First-principles data

compound  space group  system  functional  remark  result  experimental value
γ-MoC  P-6m2  (11-20) surface, 10.2 Å film  PET-MAD-S 1.6 (machine-learned potential)  -  surface energy per unit area 3.48 J m-2  -
MgO3Zn2  No. 156  neutral H interstitial defect, 36-atom supercell, elemental reference states  PBE  -  defect formation energy 1.22 eV  -
AlAsGaN  No. 156  (11-20)-oriented surface, thickness t = 3.6 Å  PBE+D3(BJ)  -  E_vac − E_CBM 3.29 eV  -
Al2Zn  No. 164  -  PBE  -  density of states within about 0.4 eV of the Fermi energy 0.379 states/eV per atom  -
Cd3Hg3STe5  No. 8  Cu on the Hg site (site 1 of 3), site fraction 1/9  r2SCAN  -  calculated E_gap (HOMO-LUMO) 0.000 eV  -
HfWNi4  -  (100) film, about 8 Å thick ({001} on the underlying tetragonal axes), with Pt for the outermost Ni  PBEsol  -  mean nearest-neighbour (NN) spacing 2.558 Å; geometric thickness (center to center of the outermost atoms) 6.855 Å; shortest interatomic distance between a substituted site and the remainder of the film 2.643 Å  -
Ga8Se7S  P1  neutral Ga vacancy (site 3 of 8), 32-atom cell, from the pure elements  PET-MAD-S 1.6 (machine-learned potential)  doubtful: it includes the strain energy of another functional's geometry  defect formation energy 2.28 eV  -
rhombohedral elemental bismuth  -  (11-20)-oriented surface, thickness t = 4.6 Å  PBE  -  mean nearest-neighbour (NN) spacing 3.072 Å; film thickness t from the outermost nuclear positions 1.920 Å; shortest interatomic distance 3.072 Å  -
Al3GaSc2  No. 166  -  PET-OMAD-S (machine-learned potential)  -  polycrystalline transverse sound velocity 3.993 km/s; Debye temperature from elastic constants 506.4 K  -
GeO4Sn  No. 65  (100)-oriented surface, thickness t = 6.5 Å  PBEsol  -  E_vac − E_CBM 7.02 eV  -
Li2GeO3  Cmc21  (100) surface, 14.4 Å film  PBE+D3  -  calculated direct gap E_g,dir 3.787 eV  bulk Li2GeO3 (Cmc21): optical gap = 6.0 eV
O4TiV  No. 119  (100)-oriented surface, thickness t = 5.7 Å  PBE  -  work function 4.72 eV  -
AlAs3Ga3P  No. 1  -  PBE  -  calculated widest gap in the density of states around E_F 0.706 eV; calculated E_gap (HOMO-LUMO) 0.706 eV  -
Pb5S4Se  No. 166  -  PBEsol  -  unit-cell parameter a 4.198 Å; unit-cell edge length c 51.40 Å; density ρ 7.895 g cm⁻³; mean nearest-neighbour (NN) spacing 2.960 Å; shortest interatomic distance 2.951 Å  -
Ga3As2Sb  P3m1  Sn substituting for Sb, 1 in 4  r2SCAN  -  unit-cell parameter a 4.099 Å; unit-cell edge length c 10.18 Å; average distance from the impurity site to the 4 nearest atoms 2.584 Å; volumetric strain based on volume per atom -0.439 %  -
lanthanum ditelluride  No. 28  (100)-oriented surface, thickness t = 6.8 Å  vdW-DF  -  calculated E_gap 0.00 eV  -
Pb2TeS  P4/mmm  Sb substituting for Te, 1 in 8  PBEsol  -  ΔE_sub 1.15 eV  -
platinum disulphide  No. 164  2D sheet, 3-layer stack  PBEsol  -  valence band maximum below the vacuum level 5.22 eV  -
AlBi2O6Ti  No. 148  (11-20)-oriented surface, thickness t = 5.5 Å  PBE  -  valence band maximum below the vacuum level 3.55 eV  -
CsF2Na  No. 166  -  PBE  -  E_form -2.55 eV/atom  -
CoH5LiSc  No. 129  neutral Co on the Li site, 32-atom supercell, elemental reference states  PBE  -  defect formation energy 2.73 eV  -
AgLi2P  No. 194  Zn on the Ag site, site fraction 1/6  r2SCAN+D3(BJ)  -  density of states within about 0.4 eV of the Fermi energy 0.090 states/eV per atom  -
IrRu  No. 187  (11-20)-oriented surface, thickness t = 9.6 Å  PBE  -  density of states within about 0.2 eV of the Fermi energy 1.439 states/eV per atom  -
Cd3SSe2TeZn  No. 8  -  Stillinger-Weber (force field)  -  G_H 30.32 GPa; aggregate Young's modulus Y (VRH) 77.29 GPa; Γ-point frequency of the computational cell's topmost phonon branch 387.9 1/cm; formation energy referenced to the Cmm2 phases of Cd3ZnS2Se2 and Cd3ZnTe2Se2 11.70 meV atom⁻¹  -